PET-OMat-S+D3(BJ) (machine-learned potential) run on monoclinic ordered Ga0.8Al0.2N [Cm] finished: lowest Γ-point phonon frequency excluding acoustic modes (imaginary reported as negative) = 156.6 cm⁻¹
DFT (LDA) run on VTe2 (vanadium ditelluride), isolated sheet, fixed TaTe2 cell finished: lowest Γ-point phonon frequency excluding acoustic modes (imaginary reported as negative) = 102.5 cm⁻¹
DFT (PBE) run on 24R-silicon carbide, (10-10) biaxial strain, ε = +1.6% finished: strain along the (10-10) plane normal = -0.490 %
PET-OMat-S (machine-learned potential) run on rhombohedral TiVO3 [R-3], +2% equibiaxial strain in (11-20), other strain components zero finished: energy difference ΔE with respect to the unstrained lattice = 9.158 meV per atom, mean in-plane stress (negative in compression) = 6.421 GPa
DFT (PBEsol) run on GeBiSbTe4, isolated sheet, uniaxial strain εyy = -1%, y in-plane and ⊥ shortest lattice vector (remark: doubtful) finished: VBM depth below vacuum = 5.20 eV
HSE06@PBE run on CaSnO2, sheet finished: electron affinity χ = 1.82 eV
PBE+D3 run on β-Ga2O3 [C2/m] (remark: doubtful: it includes the strain energy of another functional's geometry) finished: enthalpy of formation = -1.84 eV per atom; vs measured: formation enthalpy = -1089.1 kJ/mol (β, monoclinic)
DFT (r2SCAN) run on AgBiO2 [R-3m] finished: average volume per atom = 15.4 Å^3/atom
DFT (PBE) run on Fe3GaC [Pm-3m] finished: average volume per atom = 10.8 Å^3/atom
DFT (PBEsol) run on orthorhombic ZrPtSi [Pnma], (001) biaxial strain, ε = +2.25% finished: average volume per atom = 16.6 Å^3/atom; vs measured: unstrained ZrPtSi (Pnma): volume = 16.17 Å³/atom (295 K, diffraction)
PBE0@PBE run on orthorhombic CaBi2O4 [Cmcm] finished: computed smallest valence-to-conduction band gap at the same k-point = 2.940 eV
MACE-MPA-0+D3(BJ) (machine-learned potential) run on rhombohedral PbSiAs2 [R3m], (0001) biaxial strain, ε = -0.75% (remark: without LO-TO splitting) finished: highest optical phonon frequency at Γ = 373 cm⁻¹
DFT (PBEsol) run on MnCo3 [R-3m], -1.5% biaxial strain in the (0001) plane, other dimensions held finished: magnetization M = 1.92 μ_B/atom; vs measured: unstrained Co0.75Mn0.25 (alloy, Fm-3m): saturation moment per atom = 0.5 μB (magnetisation)
DFT (PBE) run on trigonal SnPd2Te4Se2 [P3m1] finished: mean density of states in a window of roughly ±0.2 eV centred on EF = 0.457 states/eV per atom
hybrid DFT (HSE06) run on HgZnSe2 [P3m1] finished: computed energy band gap = 0.83 eV
MACE-MPA-0 (machine-learned potential) run on trigonal Hg2ZnS3 [P3m1] finished: bulk modulus B = 52 GPa